At the HSEsol level, PtZn₃₀Te₂₄S₅ in C2 shows a formation energy per atom of -0.58 eV per atom.

According to r²SCAN, AlRu₂Si in Fm3̄m has a root-mean-square band velocity at E_F of 7.30 10⁵ m/s, an ω_p (E ∥ a) of 6.69 eV, a b-axis plasma frequency of 6.69 eV and a plasma frequency for light polarized along c of 6.69 eV.

According to the study of a defect in HSE06 (with r2SCAN+rVV10's lattice and size correction), a H interstitial defect (Hᵢ) in WBe₃N₄ in P6₃mc has a HSE06 donor ionisation energy of interstitial hydrogen (level below E_C) of 0.56 eV, a HSE06 acceptor ionisation energy of the defect, measured from the top of the valence band of 3.96 eV, a deepest defect transition level measured from the nearer of the VBM and CBM (HSE06) of 0.56 eV and a HSE06 formation energy of H_i⁺ at the VBM (H₂ gas reference) of -1.32 eV.

At the the study of doping limits (r2SCAN+rVV10, against HSE06's band edges) level, TiIn₃Se₃S₂ in P3 shows an n-type doping limit (E_CBM − E_F) of -2.32 eV and a p-type Fermi-level pinning energy above the valence-band maximum of 0.59 eV.

At the r²SCAN level, Co3ZnSn2 in P6/mmm shows a ρ_calc of 8.02 g cm⁻³, a ΔE vs. competing phases of 109 meV/atom, a cohesive energy of 3.61 eV per atom and a DOS(E_F) of 0.50 per eV per atom.

According to band alignment in G0W0 (on r2SCAN's bands), the (0001) surface of TlAsO₃ in R3̄ has an ionisation energy of the most stable surface (G₀W₀) of 6.32 eV and an E_vac − E_CBM (G_0W_0) of 1.95 eV.

At the the study of a defect in HSE06 (with r2SCAN+rVV10's lattice and size correction) level, interstitial H in Pm2Cd3F12 in P-3 (remark: 4f levels left out) shows a HSE06 acceptor ionisation energy of the defect, measured from the top of the valence band of 5.66 eV and a HSE06 formation energy of H_i⁺ at the VBM (H₂ gas reference) of -3.70 eV.

At the r2SCANh level, MoZnCaO₅ in C2/m shows a calculated E_g of 3.86 eV.

At the r²SCAN level, the (120) surface of K₂N₂O₅ in Pmn2₁ shows a VBM depth below vacuum of 5.23 eV.

At the r2SCAN+rVV10 level, the (131) surface of BiSbS₄ in Cmc2₁ shows an E_surf of 0.44 J/m2.

According to r²SCAN, gamma-Si3N4 in Fd-3m has a formation energy per atom of -1.11 eV per atom. As measured, it has a formation enthalpy of -776 kJ/mol (powder, oxide melt drop solution calorimetry).

According to r²SCAN, Nb6C3N2 in C2/m has a formation energy per atom of -0.87 eV per atom.

At the PBEsol level, the (202̄1) surface of SnHf₃ in P6₃/mmc shows a WF of 4.12 eV.

At the r²SCAN level, MgPbTeO₆ in P3̄1c shows a ρ_calc of 7.12 g cm⁻³, a ΔE vs. competing phases of 46 meV/atom and a cohesive energy of 4.15 eV per atom.

According to r2SCAN+rVV10, the (101̄7) surface of InYO₂ in R3̄m has an E_surf of 0.26 J/m2.

At the HSE06 level, Ac₆Si₂O₃N₆ in P1̄ shows a calculated E_g of 1.12 eV.

According to r2SCANh, ReAg₈P₇N₁₆ in P4̄ has a magnetic moment per atom of 0.00 Bohr magnetons per atom.

According to r²SCAN, the (110) surface of Zn₃Sr₄Si₂₀ in Pm3̄n has a WF of 3.84 eV.

At the r2SCAN+D4 level, Sb₃AsTe₂ in P3̄m1 shows a shear modulus of 22 GPa and a Young modulus of 55 GPa.

At the r²SCAN level, ScHf8TiN12 in P2/m shows a ρ_calc of 10.33 g cm⁻³, a ΔE vs. competing phases of 19 meV/atom, a cohesive energy of 7.24 eV per atom and a DOS(E_F) of 0.18 per eV per atom.

According to r²SCAN, AcFe2Al9 in P6/mmm has a shear modulus of 59 GPa and a Young modulus of 145 GPa.

According to HSE06, ZrAlNaO₄ in Pnma has a magnetic moment per atom of 0.00 Bohr magnetons per atom.

According to r²SCAN, stannite copper cadmium germanium sulfide has a bulk modulus B_0 of 77 GPa.

According to the RPA on the rivals' mixture (on r2SCAN's orbitals), ε1-Cu3Ge in Pmmn has a RPA energy relative to competing phases of -19 meV/atom.